Formula; Space group; Case; Functional; Remark; Result; measured
trigonal As1 Cd1 I1 Mn1; #156; -; r2SCAN+rVV10; -; "density of states within about 0.4 eV of the Fermi level 0.280 states/eV per atom; spin polarisation near the Fermi level 1.77 %; largest spin moment on one atom 4.319 μB"; -
TiAl; P-6m2; 1 + 1 superlattice; AM05; -; "Drude plasma energy (mean over directions) 4.742 eV; Drude plasma energy (in the basal plane) 5.205 eV; Drude plasma energy (along c) 3.644 eV; resistivity times mean free path, ρλ (mean over directions) 7.579 10⁻¹⁶ Ω m²; resistivity times mean free path, ρλ (in the basal plane) 6.436 10⁻¹⁶ Ω m²; resistivity times mean free path, ρλ (along c) 11.76 10⁻¹⁶ Ω m²"; -
tantalum disulphide; -; 2D sheet, bilayer, one layer rotated by 180°, S directly above Ta; PBE+D3(BJ); -; "density of states within about 0.2 eV of the Fermi level 0.745 states/eV per atom; binding energy of the two layers 0.507 J/m²"; -
Bi2 Se2 Te1; -; 2D sheet, bilayer, 180° twist, Se on top of Se; r2SCAN+D3(BJ); -; binding energy of the two layers 0.172 J/m²; -
tetragonal Ag1 Cu2 Ni1; #123; -; LDA; doubtful: it includes the strain energy of another functional's geometry; formation energy 0.17 eV per atom; -
Cd2 Cl1 P1; -; 2D sheet, bilayer, parallel stacking, Cd above a hollow site; SevenNet-0+D3(BJ) (machine-learned potential); -; binding energy of the two layers 0.187 J/m²; -
trigonal Ge1 K2 Sb2 Sn1; #156; SL with (m, n) = (2, 2); PBEsol; -; volume 33.6 Å³ per atom; -
trigonal Al2 N1 P1; #156; -; PET-MAD-S 1.6 (machine-learned potential); -; formation energy -0.82 eV per atom; -
monoclinic Al1 Ga3 N2 P1 Sb1; #6; SL with (m, n) = (2, 2); PBEsol; -; formation energy -0.25 eV per atom; -
VMoN2; P-6m2; -; revTPSS; -; theoretical band gap 0.00 eV; -
hexagonal close-packed aluminium; -; -; PBEsol; -; volume 16.3 Å³ per atom; Al (Fm-3m): volume = 16.41 Å³/atom (diffraction)
rhombohedral As3 Ga2 In2 Sb1; #160; -; r2SCAN; -; volume 27.2 Å³ per atom; -
trigonal Li1 Na1 O6 Ti4; #164; SL with (m, n) = (1, 1); SevenNet-l3i5 (machine-learned potential); -; "shear modulus (Hill average) 42.02 GPa; Young's modulus (Hill average) 113.5 GPa; elastic constant C11 180.2 GPa; elastic constant C12 95.72 GPa; elastic constant C13 104.7 GPa; elastic constant C33 166.7 GPa"; -
cubic barium metatitanate; #221; -; r2SCAN; doubtful; hole mass (harmonic mean over directions) 1.192 m_e; -
monoclinic calcium bromide chloride; #10; SL with (m, n) = (1, 1); PBEsol; -; hole mass (harmonic mean over directions) 2.037 m_e; -
tetragonal Ba1 Bi1 Cd1 F1; #129; -; PET-MAD-S 1.6 (machine-learned potential); -; volume 27.0 Å³ per atom; -